First-principles data

Task: estimate the GGA-PBEsol result for zinc-blende SnC in F-43m.
Answer: atomic volume 15.9 Å3/atom

Task: estimate the MACE-MPA-0 (machine-learned potential) result for rhombohedral lead zirconium hafnium oxide (Pb5Zr3Hf2O15) in R3m.
Answer: atomic volume 15.1 Å3/atom

Q: What does GFN1-xTB (tight binding) give for trigonal ordered Al0.5Ga0.5P in P3m1 (-2% biaxial strain in the (0001) plane)?
A: The atomic volume is 21.2 Å3/atom.

Task: estimate the PBE+D3(BJ) result for 1T-TiSe2 in P-3m1.
Answer: atomic volume 20.5 Å3/atom
In the lab, it shows a volume of 21.60 Å³/atom (diffraction).

Task: estimate the GFN1-xTB (tight binding) result for cubic indium nitride in F-43m.
Answer: atomic volume 17.4 Å3/atom
Experiment gives InN (P63mc) a volume of 15.39 Å³/atom (diffraction).

Task: estimate the PET-OMAD-S (machine-learned potential) result for B2 PdIn (at 9 GPa).
Answer: atomic volume 16.1 Å3/atom

Task: estimate the GGA-PBEsol result for cubic iron germanide (Fe3Ge) in Pm-3m.
Answer: atomic volume 11.5 Å3/atom
Experiment gives Fe3Ge (P63/mmc) a volume of 12.21 Å³/atom (diffraction).

Q: What does PET-MAD-S 1.6 (machine-learned potential) give for trigonal ordered HgS0.5Se0.5 in P3m1 (-3.6% biaxial strain in the (0001) plane)?
A: The atomic volume is 26.8 Å3/atom.

Task: estimate the GGA-PBEsol result for rhombohedral ordered GeS0.5Se0.5 in R-3m.
Answer: atomic volume 20.2 Å3/atom

Q: What does MACE-MPA-0 (machine-learned potential) give for tetragonal magnesium cadmium zinc oxide (Mg2CdZnO4) in P4mm?
A: The atomic volume is 11.1 Å3/atom.

Task: estimate the r²SCAN result for trigonal indium gallium aluminum arsenide (InGaAlAs3) in P3m1.
Answer: atomic volume 24.6 Å3/atom

Q: What does PBE+D3(BJ) give for 15R-ZnS in R3m (at 6 GPa)?
A: The atomic volume is 18.2 Å3/atom.
Experimentally, ZnS (15-layer polytype, R3m) at ambient pressure has a volume of 19.85 Å³/atom (diffraction).

Task: estimate the PET-OMat-S (machine-learned potential) result for NiAs-type CrSb in P63/mmc.
Answer: atomic volume 20.5 Å3/atom
Measurements on CrSb (P63/mmc) find a volume of 19.88 Å³/atom (diffraction).

Task: estimate the SevenNet-l3i5 (machine-learned potential) result for cubic barium cobalt molybdenum oxide (Ba2CoMoO6) in Fm-3m.
Answer: atomic volume 13.8 Å3/atom
In experiments on it, the volume is 13.22 Å³/atom (diffraction).

Q: What does GFN1-xTB (tight binding) give for hexagonal nickel monosilicide in P63/mmc?
A: The atomic volume is 16.5 Å3/atom.
When NiSi (Pnma) is measured, the volume is 12.15 Å³/atom (diffraction).

Task: estimate the PET-MAD-S 1.6 (machine-learned potential) result for Sr2PbTiO6 in P4mm (+1% uniaxial strain along [100]).
Answer: atomic volume 13.9 Å3/atom

Q: What does CHGNet 0.3.0+D3(BJ) (machine-learned potential) give for tetragonal hafnium oxide (+1% biaxial strain in the (110) plane)?
A: The atomic volume is 11.3 Å3/atom.
When unstrained HfO2 (P21/c) is measured, the volume is 11.53 Å³/atom (diffraction).

Q: What does GGA-PBEsol give for trigonal ordered Sn0.25Si0.75C in P3m1 (+3% biaxial strain in the (0001) plane)?
A: The atomic volume is 12.3 Å3/atom.

Q: What does PET-MAD-S 1.6+D3(BJ) (machine-learned potential) give for wurtzite GaP in P63mc?
A: The atomic volume is 19.9 Å3/atom.
In experiments on GaP (F-43m), the volume is 20.24 Å³/atom (diffraction).

Task: estimate the MACE-MPA-0 (machine-learned potential) result for trigonal LaAgOSe in P3m1 (remark: doubtful).
Answer: atomic volume 24.0 Å3/atom

Q: What does PET-OMAD-S (machine-learned potential) give for orthorhombic Ge8SiC in Imm2?
A: The atomic volume is 20.0 Å3/atom.

Q: What does GGA-PBEsol give for CrNb3S6 in P6322?
A: The atomic volume is 16.8 Å3/atom.

Q: What does GGA-PBEsol give for monoclinic lutetium scandium tantalum oxide (LuScTa2O8) in P2 (-3% uniaxial strain along [001])?
A: The atomic volume is 11.8 Å3/atom.

Q: What does rev-vdW-DF2 give for trigonal Ge2SbAlSe5 in P3m1 (at 1 GPa)?
A: The atomic volume is 22.9 Å3/atom.

Q: What does r²SCAN+D3(BJ) give for PbTiBr6 in P312?
A: The atomic volume is 33.2 Å3/atom.

Q: What does MACE-MPA-0 (machine-learned potential) give for YSc4GaN6 in P4mm?
A: The atomic volume is 12.0 Å3/atom.

Task: estimate the GFN1-xTB (tight binding) result for orthorhombic Si3GeSn2 in Imm2.
Answer: atomic volume 25.5 Å3/atom

Task: estimate the GGA-PBEsol result for TiCo2Mn in Fm-3m.
Answer: atomic volume 11.9 Å3/atom

Task: estimate the GFN1-xTB (tight binding) result for TiO in P-62m.
Answer: atomic volume 10.1 Å3/atom
As measured, TiO (Fm-3m) has a volume of 9.89 Å³/atom (diffraction).

Task: estimate the GGA-PBE result for orthorhombic PbSnSSe in Pmm2.
Answer: atomic volume 28.1 Å3/atom

Task: estimate the GGA-PBEsol result for perovskite cesium calcium fluoride (remark: doubtful).
Answer: atomic volume 18.2 Å3/atom

Q: What does rev-vdW-DF2 give for trigonal Si4C3Ge in P3m1 (at 4.5 GPa)?
A: The atomic volume is 12.6 Å3/atom.